Computed values

KLaS2 (R-3m) by PBEsol -> B_0 41 GPa
hcp elemental rubidium by PBEsol -> B_0 3 GPa [experiment: Rb (Im-3m): bulk modulus = 2.66 GPa (298 K)]
HfZrTiN3 (I4mm, No. 107) by PET-OMat-S (machine-learned potential) -> B_0 249 GPa
HfSnS4 (I-4, No. 82) by PBEsol -> B_0 11 GPa
BaPd2P2 (I4/mmm, No. 139) by LDA -> B_0 114 GPa
Ta2Be (I4/mcm, No. 140) by PBEsol -> B_0 197 GPa
wurtzite cadmium monoxide by PBEsol -> B_0 103 GPa [experiment: CdO (Fm-3m): bulk modulus = 147 GPa (powder, high-pressure X-ray diffraction)]
α-Zr (P63/mmc), at 1.5 GPa by PBEsol -> B_0 103 GPa [experiment: Zr (P63/mmc) at ambient pressure: bulk modulus = 89.8 GPa]
zinc telluride by PBEsol -> B_0 51 GPa [experiment: bulk modulus = 51 GPa (cubic ZnS type, mean cation polyhedral modulus, equals crystal's by symmetry)]
cubic boron nitride by PBEsol -> B_0 386 GPa [experiment: bulk modulus = 369 GPa (cubic)]
AuAg2Ga (P-6m2, No. 187) by PBEsol -> B_0 121 GPa
ordered Mg0.5Zn0.5Se (R-3m, No. 166) by PBE -> B_0 67 GPa
RuOsAl2 (P4/mmm) by PET-OMAD-S (machine-learned potential) -> B_0 220 GPa
KMgP (P4/nmm) by PBEsol -> B_0 32 GPa
CdSc2Se4 (I-4, No. 82) by PBEsol -> B_0 22 GPa
ordered Sn0.5Ge0.5O2 (I41md, No. 109) by PET-OMAD-S (machine-learned potential) -> B_0 198 GPa